Simulation summary

compound & symmetry & case & functional & remark & result & expt. \\
\hline
ordered GaAs$_{0.8}$Sb$_{0.2}$ & I$\bar{4}$m2 & - & GFN1-xTB (tight binding) & - & lowest optical phonon at the zone centre (negative if imaginary) 31.57 cm⁻¹ & - \\
Lu2SnSe & R-3m & - & r2SCAN & - & volume 26 Å³/atom & - \\
PtNiGe$_{2}$Si$_{2}$ & R$\bar{3}$m & +1.2% uniaxial strain along [0001] & r2SCAN & - & lattice constant a 4.039 Å; lattice constant c 20.03 Å; density 8.012 g/cm³; mean distance to the nearest neighbour 2.447 Å; shortest distance from Si to its first shell of neighbours 2.422 Å; longest distance from Si to its first shell of neighbours 2.506 Å & - \\
La$_{2}$Ni$_{2}$GeAs & P$\bar{6}$m2 & - & r2SCAN & - & lattice constant a 4.149 Å; lattice constant c 8.418 Å; density 7.182 g/cm³; mean distance to the nearest neighbour 2.659 Å & - \\
Al$_{6}$P$_{5}$As & P3m1 & - & PBEsol & - & hole mass (harmonic mean over directions) 0.381 m_e; shear modulus (Hill average) 44.41 GPa; Young's modulus (Hill average) 113.3 GPa; elastic constant C11 152.2 GPa; elastic constant C12 55.03 GPa & - \\
ordered Na$_{0.5}$Rb$_{0.5}$TaS$_{2}$ & P$\bar{3}$m1 & - & DD-RSH-CAM & - & theoretical smallest direct gap 1.685 eV & - \\
Ge$_{5}$C$_{3}$ & Cm & -1% biaxial strain in the (001) plane & PET-OMat-S (machine-learned potential) & without LO-TO splitting & top optical phonon 957 cm-1 & - \\
NaLiLaScTe$_{4}$ & P2/m & - & PBEsol & - & bulk modulus 34 GPa & - \\
C2FNO & P-1 & - & r2SCAN+D3(BJ)-ATM & - & volume 15 Å³/atom & - \\
LaSF & P$\bar{6}$m2 & - & AM05 & - & volume 19 Å³/atom & LaSF (P4/nmm): volume = 19.09 Å³/atom (diffraction) \\
CuAgSn$_{8}$ & C222 & - & HSE06 & - & energy of formation 0.1 eV/atom & - \\
LaTeF & P$\bar{6}$m2 & - & LDA & - & energy of formation -2.9 eV/atom & - \\
theta-Al2O3 & C2/m & -1.5% uniaxial strain along [010] & r2SCAN & - & energy relative to the unstrained cell 2.530 meV/atom; uniaxial stress, positive in tension -5.842 GPa & - \\
Pt$_{2}$CuAl & P4/mmm & - & LDA & - & energy of formation -0.8 eV/atom & - \\
KAgCdSeS & P$\bar{1}$ & - & PBEsol & - & volume 27 Å³/atom & - \\
LaZrAs & P4/nmm & - & PET-MAD-S 1.6 (machine-learned potential) & - & shear modulus (Hill average) 30.55 GPa; Young's modulus (Hill average) 78.83 GPa; elastic constant C11 103.7 GPa; elastic constant C12 73.88 GPa; elastic constant C13 35.19 GPa; elastic constant C33 84.38 GPa & - \\
YPdP & P6$_{3}$/mmc & - & PET-OMat-S (machine-learned potential) & without LO-TO splitting & top optical phonon 303 cm-1 & - \\
ordered NaGa$_{0.5}$Al$_{0.5}$O$_{2}$ & I$\bar{4}$ & - & LDA & - & theoretical smallest direct gap 3.695 eV & - \\
SnClI & C2/m & - & r2SCAN+rVV10 & - & highest zone-centre vibration of the computed cell 217.9 cm⁻¹ & - \\
Ta$_{3}$Ru$_{4}$Cu & Pmmm & - & MACE-MPA-0 (machine-learned potential) & - & energy of formation -0.3 eV/atom & - \\
MgZn5S2Te4 & P3m1 & at 6 GPa & PBEsol & - & theoretical band gap 0.3 eV & - \\
NbPt3 & P63/mmc & - & LDA & - & theoretical band gap 0.0 eV & - \\
MgZn$_{2}$Al$_{3}$ & P2/m & - & LDA & - & theoretical band gap 0.0 eV & - \\
CaInSe$_{2}$ & P4/mmm & - & LDA & - & energy of formation -1.3 eV/atom & - \\